With DFT-PBEsol, we obtain for orthorhombic La1 O4 W1 [Cmmm] a ΔH_f of -2.5 eV atom⁻¹.
Calculations on orthorhombic Ni6 Ta1 V1 [Cmmm] (+1% uniaxial strain along [100]) with DFT-PBEsol yield a cell volume per atom of 11 Å³/atom.
With DFT-PBEsol, we obtain for tetragonal ordered Ba0.75Ca0.25Se [P4/mmm] (-4.5% uniaxial strain along [110]) an energy difference ΔE with respect to the unstrained lattice of 23.77 meV/atom and an applied uniaxial stress (σ > 0 for tension) of -5.605 GPa.
With DFT-r2SCAN, we obtain for orthorhombic Bi1 Pt1 Te1 [Pmn2_1] a unit-cell edge length a of 4.251 angstrom, a cell parameter along the b axis of 5.563 angstrom, a lattice parameter c of 6.705 angstrom, a mass per unit volume of 11.14 g/cm³, an avg. NN distance r_NN of 2.745 angstrom and a shortest bond length from Pt to its first coordination sphere of 2.722 angstrom. As measured, Bi1 Pt1 Te1 (maslovite, Pa-3) has a density of 11.81 g/cm³.
Calculations on orthorhombic S2 Sr1 [Immm] with DFT-PBEsol yield a calculated band gap of 0.4 eV. In experiments on S2 Sr1 (C2/c), the band gap is 2.47 eV (nanostructure, diffuse reflectance).
Calculations on Sc2AsSe [R-3m] with MACE-MPA-0 (machine-learned potential) yield a G_Hill of 51.02 GPa, an E_Hill of 123.7 GPa, a C11 of 137.5 GPa, a C12 of 34.94 GPa, a C13 of 45.06 GPa and a C33 of 119.0 GPa.
With DFT-r2SCAN, we obtain for orthorhombic ordered Ta0.5Nb1.5Ru3 [Amm2] a density of states within about 0.4 eV of the Fermi energy of 0.634 states/eV per atom, a maximum zone-centre phonon frequency ω_max of the modelled cell of 260.9 cm-1 and a Ta2Ru3–Nb2Ru3 mixing energy (I4/mmm endmembers as reference) of 0.013 meV/atom.
Calculations on Bi2STeBr2 [P3m1] with HSE06+D3 yield a calculated band gap of 1.6 eV.